Computed values

r²SCAN gives Ti8CN3 (P2/m) (uniaxial strain ∥ [010]: +1.5%) an a of 4.950 Å, a lattice parameter b of 3.101 Å, a lattice constant c of 9.879 Å, a ρ of 4.785 g/cc, a mean distance to the closest neighbouring atom of 2.076 Å and a shortest bond length from C to its first coordination sphere of 2.095 Å.
GGA-PBEsol predicts that ε-Ag3Sn (Pmmn) (+3% biaxial strain in the (010) plane) has an a of 4.930 Å, a lattice parameter b of 5.771 Å, a lattice constant c of 5.278 Å, a ρ of 9.783 g/cc, a mean distance to the closest neighbouring atom of 2.881 Å and a shortest bond length from Sn to its first coordination sphere of 2.887 Å. In the lab, Ag3Sn (Pmmn) shows a = 4.78, b = 5.968, c = 5.184 Å (diffraction, on the paper's own axes). In the lab, unstrained Ag3Sn (Cu3Ti type (oP8), Pmmn) shows a density of 9.93 g/cm³.
GGA-PBEsol gives SnSi5Ge5C (Cm) an a of 12.71 Å, a lattice parameter b of 3.869 Å, a lattice constant c of 10.93 Å, a ρ of 4.331 g/cc, a mean distance to the closest neighbouring atom of 2.254 Å and a conventional-cell β of 115.2 °.
GGA-PBEsol gives Zr2TiO6 (Immm) an a of 3.542 Å, a lattice parameter b of 4.980 Å, a lattice constant c of 10.50 Å, a ρ of 5.854 g/cc and a mean distance to the closest neighbouring atom of 2.116 Å.
GGA-PBE gives 2H-GaAs (uniaxial strain ∥ [11-20]: +2.4%) an a of 4.069 Å, a lattice constant c of 6.680 Å, a ρ of 4.940 g/cc, a mean distance to the closest neighbouring atom of 2.496 Å, a shortest bond length from Ga to its first coordination sphere of 2.496 Å and a maximum first-shell bond length around gallium of 2.517 Å. In the lab, unstrained GaAs (F-43m) shows a density of 5.31 g/cm³ (crystalline). In the lab, unstrained GaAs (P63mc) shows a = 3.989, c = 6.564 Å (powder).
DFT-LDA gives LaCo5 (Cccm) (uniaxial strain ∥ [010]: -1.2%) an a of 4.951 Å, a lattice parameter b of 8.333 Å, a lattice constant c of 7.648 Å, a ρ of 9.126 g/cc, a mean distance to the closest neighbouring atom of 2.413 Å and a shortest bond length from La to its first coordination sphere of 2.633 Å. When unstrained LaCo5 (CaCu5 type, P6/mmm) is measured, the density is 7.983 g/cm³ (X-ray density).
GGA-PBEsol gives ordered Hg0.5Cd0.5S0.5Te0.5 (R3m) ((10-10) biaxial strain, ε = +0.75%) an a of 4.339 Å, a lattice constant c of 21.62 Å, a ρ of 6.627 g/cc, a mean distance to the closest neighbouring atom of 2.616 Å, a shortest bond length from Te to its first coordination sphere of 2.767 Å and a maximum first-shell bond length around tellurium of 2.821 Å.
GGA-PBEsol gives AgLiO (P4/mmm) (at 2.5 GPa) an a of 2.878 Å, a lattice constant c of 4.117 Å, a ρ of 6.369 g/cc, a mean distance to the closest neighbouring atom of 2.043 Å and an average of the 4 shortest interatomic distances from the Li site of 2.035 Å.